Computed values

## Al2NbVO8 [F-43m], 1 + 1 superlattice
HSE results
formation energy: -2.7 eV/atom

## lautite (CuAsS) [Pnma]
MACE-MPA-0 (machine-learned potential) results
formation energy: -0.2 eV/atom
measured: formation enthalpy = -64.11 kJ/mol (298 K, EMF with Cu+ solid electrolyte)

## RuWO4 [Cmmm], 1 + 1 superlattice
r²SCAN results
formation energy: -1.7 eV/atom

## GeSeS [Pmmn], 4 + 4 superlattice
rev-vdW-DF2 results
formation energy: -0.3 eV/atom